Computed values

Task: estimate the r²SCAN+SOC result for BaSrCu2Sb2 [Imm2] (remark: doubtful: it includes the strain energy of another functional's geometry).
Answer: energy of mixing from BaCuSb and SrCuSb in the P63/mmc structure 9.510 meV/atom

Task: estimate the PET-MAD-S 1.6 (machine-learned potential) result for CsGaPH [P3m1].
Answer: elastic constant C44 27.23 GPa, Poisson's ratio (Hill average) 0.259, longitudinal speed of sound in a polycrystal 4.026 km/s, transverse speed of sound in a polycrystal 2.298 km/s and elastic Debye temperature 267.9 K

Task: estimate the DFT-PBEsol result for CuGaCl4 [I-4] (remark: doubtful: two programs disagree under PBEsol).
Answer: hole mass (harmonic mean over directions) 5.024 m_e

Task: estimate the DFT (r2SCAN) result for Ca3MgTe4 [Pm-3m].
Answer: bulk modulus 42 GPa

Q: What does hybrid DFT (HSE06) give for ZrTiSi [I4/mmm] ((001) plane strained biaxially by -1.2%)?
A: The volume is 17.1 Å³ per atom.

Q: What does PET-MAD-S 1.6 (machine-learned potential) give for Cs2PdF6 [P-3m1] (at p = 5 GPa)?
A: The volume is 16.2 Å³ per atom.
As measured, Cs2PdF6 (Fm-3m) at ambient pressure has a volume of 20.25 Å³/atom (diffraction).

Task: estimate the DFT-PBEsol result for MgGeP2O8 [C2/m] (+2% strain along [001], no Poisson relaxation).
Answer: energy relative to the unstrained cell 1.547 meV/atom and uniaxial stress, positive in tension 2.294 GPa

Q: What does HISS give for PtSnSeS2 [C2/m] (-2.25% biaxial strain parallel to (010), zero out-of-plane strain)?
A: The calculated smallest direct gap is 2.352 eV.

Q: What does rVV10 give for ordered CaI0.5Cl1.5 [Cm]?
A: The shear modulus (Hill average) is 8.63 GPa, the Young's modulus (Hill average) is 22.07 GPa, the highest zone-centre vibration of the computed cell is 269.2 cm⁻¹, the energy of mixing from CaI2 and CaCl2 in the R-3m structure is 16.61 meV/atom and the Poisson's ratio (Hill average) is 0.279.

Q: What does hybrid DFT (HSE06) give for Mg4Te3S [Cm]?
A: The formation energy is -1.14 eV per atom.

Task: estimate the hybrid DFT (HSE06) result for Cd2B [P-3m1].
Answer: calculated band gap 0.00 eV

Task: estimate the rev-vdW-DF2 result for SnCl4 [C2/c] (at 3 GPa) (remark: without LO-TO splitting).
Answer: highest zone-center phonon 375 cm⁻¹

Task: estimate the r²SCANh result for AuCu2PSe4 [I-42m].
Answer: calculated band gap 0.77 eV

Q: What does hybrid DFT (HSE06) give for EuFCl [P4/nmm] (remark: without LO-TO splitting)?
A: The highest zone-center phonon is 304 cm⁻¹.

Task: estimate the hybrid DFT (HSE06) result for Au2HPS4 [P1] (+1% biaxial strain in the (001) plane).
Answer: calculated band gap 3.12 eV

Q: What does DFT-PBEsol give for CaCd2ZnTe4 [I-4] (remark: doubtful)?
A: The static dielectric constant is 10.3.

Task: estimate the r²SCAN+D3(BJ) result for TiZrSSe3 [P3m1].
Answer: calculated band gap 0.00 eV

Q: What does DFT-PBEsol give for SrNiF6 [R-3m] ((11-20) plane strained biaxially by -4.5%)?
A: The lowest optical phonon at the zone centre (negative if imaginary) is -56.06 cm⁻¹, the mean electronic relative permittivity is 3.465 and the long-wavelength refractive index (mean over directions) is 1.861.

Q: What does DFT (r2SCAN) give for BaHfSiO5 [C2/c]?
A: The formation energy is -3.41 eV per atom.

Q: What does PBEsol+SOC give for RuCo2Ag [P3m1]?
A: The density of states within about 0.2 eV of the Fermi level is 0.983 states/eV per atom, the largest spin moment on one atom is 1.711 μB and the largest orbital moment on one atom, in size is 0.104 μB.

Q: What does DFT-PBEsol give for InSc2N3 [I-4m2] (lattice fixed to that of InGa2N3)?
A: The mean distance to the nearest neighbour is 2.005 Å and the mean distance from the Sc site to its 4 nearest neighbours is 1.997 Å.

Task: estimate the DFT-PBEsol result for Yb6LuScO2 [Fm-3m].
Answer: volume 22.2 Å³ per atom

Task: estimate the DFT-PBEsol result for CaAl [Cmcm] (remark: without LO-TO splitting).
Answer: highest zone-center phonon 308 cm⁻¹

Task: estimate the TASK result for PbVAsO6 [P312].
Answer: hole mass (harmonic mean over directions) 0.630 m_e